Task: estimate the r2SCAN meta-GGA result for Sn2Ta2O7 [Fd-3m].
Answer: volume 13.7 Å³/atom
As measured, it has a volume of 13.08 Å³/atom (diffraction).

Q: What does r2SCAN meta-GGA give for Li4Zn(PO4)2 [P21/c]?
A: The volume is 10.8 Å³/atom.

Q: What does r2SCAN meta-GGA give for ErGa2 [P6/mmm]?
A: The volume is 20.2 Å³/atom.
In experiments on it, the volume is 20.66 Å³/atom (diffraction).

Q: What does r2SCAN+rVV10 give for C7H8IN [P212121]?
A: The volume is 10.7 Å³/atom.

Task: estimate the r2SCAN meta-GGA result for Ca2LaZn4 [Immm].
Answer: volume 24.8 Å³/atom

Q: What does r2SCAN+rVV10 give for CsLiAg2Cl4 [I-42m]?
A: The volume is 25.9 Å³/atom.

Q: What does r2SCAN meta-GGA give for Sr4MgGa2 [R-3m]?
A: The volume is 34.8 Å³/atom.

Q: What does r2SCAN meta-GGA give for Ca2Rh5Ge4 [Fmmm]?
A: The volume is 18.1 Å³/atom.

Q: What does r2SCAN meta-GGA give for TaNi3Pt4 [I4/mmm]?
A: The volume is 13.8 Å³/atom.

Task: estimate the r2SCAN+rVV10 result for BiCdO2I [P21/m].
Answer: volume 21.9 Å³/atom

Q: What does r2SCAN meta-GGA give for CaCu2Ga2 [I4/mmm]?
A: The volume is 17.6 Å³/atom.

Q: What does r2SCAN meta-GGA give for Ba2CaPt9 [R-3m]?
A: The volume is 19.8 Å³/atom.

Q: What does r2SCAN meta-GGA give for LiAcOBr2 [P4/nmm]?
A: The volume is 23.6 Å³/atom.

Q: What does r2SCAN meta-GGA give for NiPtZnAl [P4mm]?
A: The volume is 13.0 Å³/atom.

Task: estimate the r2SCAN meta-GGA result for Fe7Co [Cmmm].
Answer: volume 11.6 Å³/atom

Q: What does r2SCAN meta-GGA give for ZrTaV2Ge2 [P4mm]?
A: The volume is 16.0 Å³/atom.